DFT results

According to r2SCAN+rVV10, TlHgSbTe3 (Cmc21) has a mean atomic volume of 32.1 Å^3/atom. At the r2SCAN meta-GGA level, Hf4Ni3P8 (P-4m2, #115) shows a mean atomic volume of 14.8 Å^3/atom. According to r2SCAN meta-GGA, SrCaTi2O6 (Cmcm) has a mean atomic volume of 11.6 Å^3/atom. At the r2SCAN meta-GGA level, scheelite-type strontium molybdate(VI) shows a mean atomic volume of 14.6 Å^3/atom. As measured, it has a volume of 14.71 Å³/atom (diffraction). According to r2SCAN meta-GGA, SnVO4 (I41md, #109) has a mean atomic volume of 11.0 Å^3/atom. According to PBE0, petedunnite (CaZnSi2O6) (C2/c, #15) has a mean atomic volume of 11.2 Å^3/atom. Experiment gives it a volume of 11.10 Å³/atom (298 K, diffraction). According to r2SCAN meta-GGA, Zr2Cu2Be15 (R-3m, #166) has a mean atomic volume of 9.8 Å^3/atom. At the r2SCAN meta-GGA level, Pd3B (Pnma, #62) shows a mean atomic volume of 12.7 Å^3/atom. As measured, it has a volume of 12.49 Å³/atom (diffraction). According to r2SCAN meta-GGA, Mn5CuGa4 (P4/mmm) has a mean atomic volume of 14.1 Å^3/atom. At the r2SCAN+rVV10 level, Ge3P4 (P-43m, #215) shows a mean atomic volume of 20.1 Å^3/atom. At the r2SCAN meta-GGA level, CrVO4-type indium orthophosphate shows a mean atomic volume of 12.2 Å^3/atom. Experimentally, it has a volume of 11.75 Å³/atom (diffraction). According to r2SCAN meta-GGA, pyrochlore yttrium hafnate (Fd-3m, #227) has a mean atomic volume of 13.0 Å^3/atom. At the r2SCAN meta-GGA level, Mn3FeSi4 (R3, #146) shows a mean atomic volume of 11.6 Å^3/atom. According to r2SCAN meta-GGA, Nb3Mn3C (I41md, #109) has a mean atomic volume of 14.3 Å^3/atom. At the r2SCAN meta-GGA level, weberite-type Na2Te2O7 shows a mean atomic volume of 12.4 Å^3/atom. At the r2SCAN meta-GGA level, Ba5Y2Al2ZrO13 (P63/mmc, #194) shows a mean atomic volume of 16.8 Å^3/atom. According to r2SCAN meta-GGA, Mg2Rh3Si (R-3m, #166) has a mean atomic volume of 15.2 Å^3/atom. At the r2SCAN meta-GGA level, InIrO4 (P2/c) shows a mean atomic volume of 11.8 Å^3/atom. At the r2SCAN meta-GGA level, KCu4Sb2 (R-3m, #166) shows a mean atomic volume of 20.6 Å^3/atom. According to optB86b-vdW, Au2Sb3 (R-3m) has a mean atomic volume of 24.4 Å^3/atom. According to r2SCAN+U, RbNiCoF6 (Imma) has a mean atomic volume of 14.8 Å^3/atom. At the r2SCAN+rVV10 level, Ca2ZrO4 (Pbam, #55) shows a mean atomic volume of 13.1 Å^3/atom. According to r2SCAN meta-GGA, Mn3Ga2Al (Cmmm, #65) has a mean atomic volume of 14.0 Å^3/atom. According to r2SCAN meta-GGA, Cu2In2Se3S (C2) has a mean atomic volume of 23.6 Å^3/atom.